Calculated properties

When sulvanite Cu3NbTe4 in P-43m is calculated with r2SCAN meta-GGA, the average volume per atom is 26.5 Å³/atom.
When CaMg24Zn3Ni4O32 in I4/mmm is calculated with r²SCAN+U, the average volume per atom is 9.5 Å³/atom.
When Mg3SeS2 in P-3m1 is calculated with HSE06 hybrid DFT, the average volume per atom is 18.5 Å³/atom.
We ran HSE06 hybrid DFT on CaMgGeO4 in Pnma and found that its average volume per atom is 12.8 Å³/atom.
When Ni8Zn intermetallic in I4/mmm is calculated with r2SCAN meta-GGA, the average volume per atom is 10.7 Å³/atom.
We ran r²SCAN+rVV10 on Bi2AsTe in R-3m and found that its average volume per atom is 29.5 Å³/atom.
When the copper zinc germanide Cu7Zn4Ge in Cmmm is calculated with r²SCAN+rVV10, the average volume per atom is 12.3 Å³/atom.
When Zr3SiO in Cmcm is calculated with DFT (PBEsol), the average volume per atom is 16.1 Å³/atom.
When Ta2NbCo9 in R-3m is calculated with r2SCAN meta-GGA, the average volume per atom is 11.9 Å³/atom.
We ran HSE06+D3 on the calcium indium antimonide Ca5In2Sb6 in Pbam and found that its average volume per atom is 28.6 Å³/atom.
We ran r²SCAN+rVV10 on K2TcBr4Cl2 in I4/mmm and found that its average volume per atom is 28.7 Å³/atom.
We ran r2SCAN meta-GGA on ErRhSn intermetallic in P-62m and found that its average volume per atom is 20.4 Å³/atom. In the lab, it shows a volume of 20.32 Å³/atom (diffraction).
We ran r²SCAN+rVV10 on the strontium calcium zirconium oxide Sr2CaZr3O9 in P4/mmm and found that its average volume per atom is 14.1 Å³/atom.
When TaMo5 intermetallic in C2/m is calculated with DFT (PBEsol), the average volume per atom is 15.7 Å³/atom.
When Ruddlesden-Popper dibarium stannate in I4/mmm is calculated with HSE06 hybrid DFT, the average volume per atom is 16.3 Å³/atom. Measurements on Ba2SnO4 (I4/mmm) find a volume of 16.17 Å³/atom (diffraction).
We ran r2SCAN meta-GGA on CoNiGa2 intermetallic in Fm-3m and found that its average volume per atom is 11.9 Å³/atom.
We ran vdW-DF-cx on germanium monoarsenide in C2/m and found that its average volume per atom is 22.7 Å³/atom.
When Hf44PtB90 in Cmmm is calculated with r2SCAN meta-GGA, the average volume per atom is 9.9 Å³/atom.
We ran r2SCAN meta-GGA on AgGa24B7N32 in P1 and found that its average volume per atom is 10.4 Å³/atom.
We ran r2SCAN meta-GGA on Ag2BeSiO4 in Pca21 and found that its average volume per atom is 11.1 Å³/atom.
We ran PBE0 on the strontium magnesium vanadium oxide Sr7Mg16VO24 in P1 and found that its average volume per atom is 12.1 Å³/atom.
We ran DFT (PBEsol) on HgTe in F-43m and found that its average volume per atom is 34.5 Å³/atom. When it is measured, the volume is 34.01 Å³/atom (diffraction).
When digallium pentatelluride in I4/m is calculated with r²SCAN+rVV10, the average volume per atom is 31.4 Å³/atom.
When Sn3O4 in P42/mbc is calculated with r2SCAN meta-GGA, the average volume per atom is 16.8 Å³/atom.
We ran r²SCAN+rVV10 on SbB3O6 in C2 and found that its average volume per atom is 10.7 Å³/atom.
When the bismuth tungsten oxide Bi6WO12 in R-3 is calculated with r2SCAN meta-GGA, the average volume per atom is 15.5 Å³/atom.
We ran r2SCAN meta-GGA on MgCoNi intermetallic in Amm2 and found that its average volume per atom is 13.0 Å³/atom.
We ran r²SCAN+rVV10 on CuAu6Al2 in Fmmm and found that its average volume per atom is 15.9 Å³/atom.
We ran PBE0 on LiAg7Au8F32 in C2 (no spin) and found that its average volume per atom is 15.7 Å³/atom.
We ran r²SCAN+rVV10 on AgAlTeSe in Cc and found that its average volume per atom is 27.1 Å³/atom.
When IrN2 in P21/c is calculated with r2SCAN meta-GGA, the average volume per atom is 9.2 Å³/atom.
When dialuminum trisulfide in R-3c is calculated with r²SCAN+rVV10, the average volume per atom is 17.1 Å³/atom.